Zr2TaGe2 (P4/mbm); r²SCAN; bulk modulus: 156 GPa
Mn3Ga2O8 (C2/m); r²SCAN+U+rVV10; formation enthalpy: -1.97 eV per atom
PrSnH (Cmcm); r²SCAN; formation enthalpy: -0.76 eV per atom
Hf3Ni7Si4 (C2/m); r²SCAN; bulk modulus: 195 GPa
Mg3ZnSe4 (P-43m), carriers: holes; PBEsol, with the gap widened to HSE06's; ion-clamped dielectric constant (Eg increased to the HSE06 value): 4.6; total (electronic + ionic) dielectric constant with the gap shifted to that of HSE06: 7.4
Hf6CoGa2 (P-62m); r²SCAN (remark: the magnetic order is undecided); maximum local magnetic moment: 0.08 Bohr magnetons; magnetization: 0.02 T
CaNb2O4 (Pbcm); r²SCAN+rVV10; volume per atom: 12.4 A^3/atom; vs observed: volume = 12.55 Å³/atom (diffraction)
Ba2AlSe4 (P21/c); HSE; theoretical bandgap: 1.93 eV
CeZn2Al2 (I4/mmm), (112) surface; r²SCAN (remark: on (112), with the saddle 0.74 eV below the gas); energy barrier for dissociating gaseous CO2 on the surface (r²SCAN): 0.00 eV
LaMoO4 (P21/c), (021) surface plane; r²SCAN (remark: may be polar); surface formation energy: 0.80 J m-2
Sr16MnV7O32 (Pmmm); r²SCAN+U; formation enthalpy: -2.98 eV per atom
Cs3Ca2Cl7 (I4/mmm), (001) surface plane; r²SCAN+rVV10; ionization potential (IP): 6.58 eV
Tm3Mg2Al (Cmmm), (010) surface plane; r²SCAN; surface formation energy: 1.07 J m-2
Sr2CaUO6 (P21/c); HSE; theoretical bandgap: 4.14 eV
Ca2NiAl4Sn2 (I4/mmm); r²SCAN; formation enthalpy: -0.50 eV per atom
ScAgIn2 (P4/mmm); r²SCAN; formation enthalpy: -0.36 eV per atom
Li15AgTa16O48 (P-1), (10-1) surface; r²SCAN (remark: perhaps lowered by a distortion); surface formation energy: 0.89 J m-2
Ti2SiN (P63/mmc); r²SCANh; ρ: 4.73 g cm⁻³; E_compound − E_competing phases: 62 meV per atom
AgAlSnSe4 (I-4), neutral Se vacancy; r²SCAN+rVV10; vacancy-induced change in total magnetic moment: 0.00 Bohr magnetons
Hf4PdCu (P4/mmm), (001) surface plane; r²SCAN; surface formation energy: 1.75 J m-2
chalcopyrite CdSiAs2 (I-42d); HSE; Nv*K* for holes (HSE06): 1.0; smallest principal hole effective mass (HSE06): 0.18 m₀; largest principal hole effective mass (HSE06): 0.44 m₀; smallest HSE06-calculated vertical energy distance from the hole band to the next band near the VB edge: 0.19 eV; assured valence-band Fermi surface complexity factor Nv*K* from HSE06: 1.0; assured m*_DOS,h (HSE06): 0.30 m₀
Zr3TiN4 (Cmmm), (201) surface plane; r²SCAN; workfunction: 2.22 eV
fergusonite-type neodymium orthotantalate; a fit to the RPA's screening (on r²SCAN's bands); range-separation parameter: 1.40 Å⁻¹
neodymium tritelluride (Cmcm); r²SCAN+rVV10; E_exf: 22.8 meV/Å^2; exfoliation energy without dispersion correction: 5.69 meV/Å^2